Simulation summary

SevenNet-l3i5 (machine-learned potential) gives Zn2CdMgO4 (Pm) an isotropic shear modulus μ (Hill approximation) of 33.93 GPa, a VRH Young's modulus of 92.60 GPa, a polycrystalline Poisson's ratio ν (Hill average) of 0.365, a longitudinal sound speed in the polycrystalline material of 5.578 km s⁻¹, a S-wave velocity of the polycrystalline material of 2.574 km s⁻¹ and a Debye temperature ΘD from the average sound velocity of 363.1 K.
PET-OMat-S (machine-learned potential) predicts that Al5PAs4 (R3m) has an isotropic shear modulus μ (Hill approximation) of 40.90 GPa, a VRH Young's modulus of 102.8 GPa, an elastic tensor component C11 of 132.0 GPa, an elastic tensor component C12 of 43.81 GPa, an elastic tensor component C13 of 34.86 GPa and an elastic tensor component C33 of 141.5 GPa.
PBE+D3 gives ordered InAs0.75P0.25 (P-43m) an isotropic shear modulus μ (Hill approximation) of 25.57 GPa, a VRH Young's modulus of 66.55 GPa, an elastic tensor component C11 of 78.09 GPa, an elastic tensor component C12 of 44.58 GPa and an elastic tensor component C44 of 33.95 GPa.
PET-OMat-S (machine-learned potential) gives L12 Au3Pd (Pm-3m) an isotropic shear modulus μ (Hill approximation) of 22.94 GPa, a VRH Young's modulus of 65.33 GPa, an elastic tensor component C11 of 159.8 GPa, an elastic tensor component C12 of 134.9 GPa, an elastic tensor component C44 of 34.57 GPa and a polycrystalline Poisson's ratio ν (Hill average) of 0.424.
SevenNet-0 (machine-learned potential) predicts that SnZrBa2O6 (P4/mmm) has an isotropic shear modulus μ (Hill approximation) of 84.94 GPa, a VRH Young's modulus of 213.5 GPa, an elastic tensor component C11 of 259.5 GPa, an elastic tensor component C12 of 96.32 GPa, an elastic tensor component C13 of 85.57 GPa and an elastic tensor component C33 of 261.8 GPa.
GGA-PBE predicts that ZrLi2N2 (P-3m1) has an isotropic shear modulus μ (Hill approximation) of 113.6 GPa, a VRH Young's modulus of 264.8 GPa, an elastic tensor component C11 of 348.7 GPa, an elastic tensor component C12 of 65.36 GPa and an elastic tensor component C13 of 54.09 GPa.
MACE-MPA-0+D3(BJ) (machine-learned potential) predicts that ScOBiS2 (P4/nmm) (remark: doubtful: the cell is unstable against strain in DFT) has an isotropic shear modulus μ (Hill approximation) of 20.95 GPa, a VRH Young's modulus of 57.64 GPa, an elastic tensor component C11 of 148.3 GPa, an elastic tensor component C12 of 79.37 GPa, an elastic tensor component C13 of 50.61 GPa and an elastic tensor component C33 of 83.83 GPa.
SevenNet-l3i5 (machine-learned potential) predicts that rutile-type MnF2 has an isotropic shear modulus μ (Hill approximation) of 24.98 GPa, a VRH Young's modulus of 67.72 GPa, a polycrystalline Poisson's ratio ν (Hill average) of 0.355, a longitudinal sound speed in the polycrystalline material of 5.461 km s⁻¹, a S-wave velocity of the polycrystalline material of 2.588 km s⁻¹ and a Debye temperature ΘD from the average sound velocity of 361.5 K. Measurements on MnF2 (P42/mnm) find a shear modulus of 29.99 GPa (rutile, 293 K, Hill average of single-crystal constants, pulse ultrasonic), a Poisson's ratio of 0.346 (rutile, 298 K, Hill average from single-crystal elastic constants, ultrasonic pulse), a longitudinal speed of sound of 5.738 km/s (rutile, 298 K, isotropic Hill average from single-crystal elastic constants, resonance), a transverse speed of sound of 2.802 km/s (rutile, 298 K, isotropic Hill average from single-crystal elastic constants, ultrasonic pulse) and a Debye temperature of 392.4 K (rutile, 293 K, from elastic constants, Hill average of single-crystal constants, pulse ultrasonic).
SevenNet-l3i5 (machine-learned potential) gives In2CO (R-3m) an isotropic shear modulus μ (Hill approximation) of 34.16 GPa, a VRH Young's modulus of 92.43 GPa, an elastic tensor component C11 of 185.1 GPa, an elastic tensor component C12 of 87.66 GPa, an elastic tensor component C13 of 58.90 GPa and an elastic tensor component C33 of 167.3 GPa.
PET-OMat-S (machine-learned potential) predicts that Hf2ZrTaN4 (Cmmm) has an isotropic shear modulus μ (Hill approximation) of 117.6 GPa, a VRH Young's modulus of 308.2 GPa, a polycrystalline Poisson's ratio ν (Hill average) of 0.310, a longitudinal sound speed in the polycrystalline material of 5.884 km s⁻¹, a S-wave velocity of the polycrystalline material of 3.085 km s⁻¹ and a Debye temperature ΘD from the average sound velocity of 455.0 K.
MACE-MPA-0 (machine-learned potential) predicts that Os4Cu3CaO12 (Im-3) has an isotropic shear modulus μ (Hill approximation) of 54.23 GPa, a VRH Young's modulus of 150.2 GPa, an elastic tensor component C11 of 352.7 GPa, an elastic tensor component C12 of 151.2 GPa, an elastic tensor component C44 of 34.88 GPa and a polycrystalline Poisson's ratio ν (Hill average) of 0.385.
PET-OMat-S (machine-learned potential) gives NiAgAsCl (R3m) an isotropic shear modulus μ (Hill approximation) of 13.12 GPa, a VRH Young's modulus of 36.72 GPa, an elastic tensor component C11 of 71.41 GPa, an elastic tensor component C12 of 45.51 GPa, an elastic tensor component C13 of 54.37 GPa and an elastic tensor component C33 of 121.9 GPa.
MACE-MPA-0 (machine-learned potential) predicts that Cu2LiNaO4 (P-1) has an isotropic shear modulus μ (Hill approximation) of 36.05 GPa, a VRH Young's modulus of 92.06 GPa, a polycrystalline Poisson's ratio ν (Hill average) of 0.277, a longitudinal sound speed in the polycrystalline material of 5.311 km s⁻¹, a S-wave velocity of the polycrystalline material of 2.951 km s⁻¹ and a Debye temperature ΘD from the average sound velocity of 438.9 K.
GGA-PBE predicts that In3Sb2As (I-4m2) has an isotropic shear modulus μ (Hill approximation) of 20.51 GPa, a VRH Young's modulus of 52.55 GPa, an elastic tensor component C11 of 71.42 GPa, an elastic tensor component C12 of 18.09 GPa, an elastic tensor component C13 of 30.65 GPa and an elastic tensor component C33 of 58.12 GPa.
GGA-PBEsol predicts that ordered Mg0.5Cd0.5Se (R-3m) (using the MgZnSe2 cell parameters) has an isotropic shear modulus μ (Hill approximation) of 48.15 GPa, a VRH Young's modulus of 125.3 GPa, an elastic tensor component C11 of 168.1 GPa, an elastic tensor component C12 of 66.53 GPa and an elastic tensor component C13 of 80.46 GPa.
GGA-PBEsol predicts that wurtzite HgSe (remark: doubtful) has an isotropic shear modulus μ (Hill approximation) of 13.40 GPa, a VRH Young's modulus of 36.96 GPa, an elastic tensor component C11 of 70.00 GPa, an elastic tensor component C12 of 46.22 GPa, an elastic tensor component C13 of 36.14 GPa and an elastic tensor component C33 of 81.41 GPa. In experiments on HgSe (F-43m), the shear modulus is 14.8 GPa (isotropic average of measured elastic constants).